| Compound | Symmetry | Case | experiment | Theory | Remark | Result |
|---|---|---|---|---|---|---|
| HfNbO6Sr2 | P4/mmm, tetragonal | uniaxial [110] strain of +2.25% | - | TPSS | - | density of states within about 0.2 eV of the Fermi level 0.250 states/eV per atom |
| AuPt | P-6m2, hexagonal | uniaxial [0001] strain of -1% | - | MS2 | - | density of states within about 0.2 eV of the Fermi level 0.529 states/eV per atom; mean Fermi velocity 6.990 10⁵ m/s; energy relative to the unstrained cell 0.985 meV/atom; uniaxial stress, positive in tension -2.271 GPa |
| B2 AuZn | Pm-3m, cubic | - | C11 147.4 GPa (single crystal, experiment), C12 133.9 GPa (single crystal, experiment) | DFT-PBEsol | - | density of states within about 0.2 eV of the Fermi level 0.233 states/eV per atom; mean Fermi velocity 15.23 10⁵ m/s; shear modulus (Hill average) 26.03 GPa; Young's modulus (Hill average) 73.64 GPa; elastic constant C11 152.8 GPa; elastic constant C12 139.2 GPa |
| GeMoSi5W2 | Fmm2, orthorhombic | - | - | PW91 | doubtful | density of states within about 0.2 eV of the Fermi level 0.089 states/eV per atom |
| NaCl-type SbSn | - | - | - | DFT-PBE | doubtful | density of states within about 0.2 eV of the Fermi level 0.481 states/eV per atom |
| ordered LaGaPSb0.5As0.5 | Pmm2, orthorhombic | - | - | DFT-PBE | - | density of states within about 0.2 eV of the Fermi level 0.244 states/eV per atom |
| Li3Pb | Fm-3m | on the lattice of Li3Ge | - | WC | - | density of states within about 0.2 eV of the Fermi level 0.260 states/eV per atom; mean Fermi velocity 9.518 10⁵ m/s |
| Mn3NNi | P4/mmm, tetragonal | uniaxial [110] strain of -0.5% | - | DFT-PBEsol | - | density of states within about 0.2 eV of the Fermi level 0.942 states/eV per atom; spin polarisation near the Fermi level 48.18 %; largest spin moment on one atom 2.725 μB; energy relative to the unstrained cell 0.323 meV/atom |
| AsBrCaV | Pmm2, orthorhombic | - | - | DFT-PBEsol | - | density of states within about 0.2 eV of the Fermi level 0.472 states/eV per atom; mean Fermi velocity 2.784 10⁵ m/s; spin polarisation near the Fermi level 99.65 %; largest spin moment on one atom 2.377 μB |
| As2BaCo2 | I4/mmm, tetragonal | (001) biaxial strain, ε_∥ = +4.5%, ε_⊥ = 0 | - | DFT-PBEsol | - | density of states within about 0.2 eV of the Fermi level 0.729 states/eV per atom; spin polarisation near the Fermi level 28.37 %; largest spin moment on one atom 0.498 μB; mean in-plane stress, positive in tension 5.449 GPa |
| FeMnO6Y2 | Fm-3m, cubic | - | - | DFT-r2SCAN | - | density of states within about 0.2 eV of the Fermi level 0.232 states/eV per atom; spin polarisation near the Fermi level -98.46 %; largest spin moment on one atom 3.619 μB |
| In3Pb2 | C2/m | - | - | DFT (LDA) | - | density of states within about 0.2 eV of the Fermi level 0.490 states/eV per atom |